At the DFT (PBEsol) level, anti-CdCl2-type Cs2O (R-3m) (+2.4% biaxial strain in the (0001) plane, other dimensions held) (remark: without LO-TO splitting) shows a highest zone-center phonon of 273 cm-1.
At the GFN1-xTB (tight binding) level, zinc-blende GaP (remark: without LO-TO splitting) shows a highest zone-center phonon of 300 cm-1. In experiments on it, the highest zone-centre phonon is 366 cm⁻¹ (300 K, infrared reflectivity).
At the DFT (PBEsol) level, ordered Ga₀.₅Al₀.₅BN₂ (Cm) (ε_[001] = +1.5%, uniaxial) (remark: without LO-TO splitting) shows a highest zone-center phonon of 998 cm-1.
At the SevenNet-0+D3(BJ) (machine-learned potential) level, MoSSe (P6̄m2) (+1.5% (0001) biaxial strain) (remark: without LO-TO splitting) shows a highest zone-center phonon of 441 cm-1. Measurements on MoSSe (Janus 2H-type monolayer, P3m1) find a highest zone-centre phonon of 441 cm⁻¹ (monolayer, 298 K, Raman).
At the BLYP level, Ni₂PCl (P4̄m2) (remark: without LO-TO splitting) shows a highest zone-center phonon of 449 cm-1.
At the MACE-MPA-0 (machine-learned potential) level, BiPbSbTe₄ (I4̄m2) (remark: without LO-TO splitting) shows a highest zone-center phonon of 109 cm-1.
According to Tersoff (force field), ordered Si₀.₅Ge₀.₅ (Pmm2) (remark: without LO-TO splitting) has a highest zone-center phonon of 506 cm-1. When Si0.5Ge0.5 (diamond-type random alloy, Fd-3m) is measured, the highest zone-centre phonon is 490 cm⁻¹ (film, 300 K, Raman scattering).
According to GFN1-xTB (tight binding), B6N5As (Cm) (remark: without LO-TO splitting) has a highest zone-center phonon of 1071 cm-1.
According to PBE+D3(BJ), ordered GaTe₀.₂₅Se₀.₅S₀.₂₅ (P3m1) (remark: without LO-TO splitting) has a highest zone-center phonon of 310 cm-1.
At the MACE-MPA-0 (machine-learned potential) level, ordered Mg₀.₁₂₅Cd₀.₃₇₅Zn₀.₅O (P3m1) (remark: without LO-TO splitting) shows a highest zone-center phonon of 545 cm-1.
At the DFT (PBE) level, PbCdP₂ (P4̄m2) (external pressure of 2 GPa) (remark: without LO-TO splitting) shows a highest zone-center phonon of 292 cm-1.
At the DFT (PBE) level, Al₃P₂Sb (P3m1) (remark: without LO-TO splitting) shows a highest zone-center phonon of 424 cm-1.
At the PET-OMat-S (machine-learned potential) level, PtMnFe₆ (P4/mmm) (remark: without LO-TO splitting) shows a highest zone-center phonon of 292 cm-1.
According to RPBE, TiN (Fm3̄m) (keeping the HfN lattice) (remark: without LO-TO splitting) has a highest zone-center phonon of 267 cm-1.
According to SevenNet-0 (machine-learned potential), LuLaO₃ (P3m1) (-0.8% (0001) biaxial strain) (remark: without LO-TO splitting) has a highest zone-center phonon of 517 cm-1.
At the r2SCAN meta-GGA level, monoclinic HfO2 (P21/c) (remark: without LO-TO splitting) shows a highest zone-center phonon of 770 cm-1. In experiments on HfO2 (P21/c), the highest zone-centre phonon is 773 cm⁻¹ (Raman scattering).